Calculated properties

[WC] Al1 Ga2 In1 O6 [R3, No. 146], (0001) in-plane biaxial strain of -0.5% (remark: doubtful): directionally averaged hole effective mass (harmonic mean) = 1.477 m₀
[PET-OMat-S (machine-learned potential)] C4 Si2 Ta1 W1 [P3m1, No. 156]: Hill-averaged shear modulus GH = 81.97 GPa, modulus of elasticity (Hill average) = 217.4 GPa, second-order elastic constant C11 = 344.6 GPa, second-order elastic constant C12 = 134.5 GPa, second-order elastic constant C13 = 120.2 GPa, second-order elastic constant C33 = 442.2 GPa
[DFT-PBEsol] Au1 Cu1 Sn2 [P-3m1, No. 164], under uniaxial strain of +3.6% in the [0001] direction, other dimensions fixed (remark: doubtful): stress along the uniaxial loading direction (positive for tension) = 5.310 GPa
[PBE0] Al1 In4 P2 Sb3 [Imm2, No. 44]: calculated lowest direct bandgap = 1.194 eV
[PBE+U] Cr1 Cu1 F6 Mn1 [P-31c, No. 163]: cell volume per atom = 13 Å^3/atom
[DFT-PBE] cubic Laves phase LuFe2, magnetic moments reversed on every other (001) plane: crystal density = 10.64 g/cc, ⟨dNN⟩ = 2.640 Å
[DFT-PBEsol] O4 Ru1 V1 [Cmmm, No. 65]: distance from V to its farthest first-shell neighbor = 1.892 Å
[DFT-PBEsol] Br5 Cl1 Rb6 [C2/m, No. 12], (100) in-plane biaxial strain of +1%: cell volume per atom = 34 Å^3/atom
[PET-OMat-S (machine-learned potential)] wurtzstannite Cu2ZnSnS4: cell volume per atom = 20 Å^3/atom; vs measured: Cu2ZnSnS4 (I-4): volume = 20.02 Å³/atom (293 K, diffraction)
[DFT-r2SCAN] Ga5 In1 Te6, ultrathin sheet, strained -1.2% along both in-plane axes: ionization potential (IP) = 5.2 eV
[DFT-r2SCAN] CdF2, sheet: conduction band minimum below the vacuum level = 4.6 eV
[r²SCAN+rVV10] Pb4 S5 Sb2 Te2 [R-3m, No. 166], under uniaxial strain of -2.4% in the [1-100] direction, other dimensions fixed: directionally averaged hole effective mass (harmonic mean) = 0.115 m₀, elastic strain energy = 4.860 meV per atom, stress along the uniaxial loading direction (positive for tension) = -2.334 GPa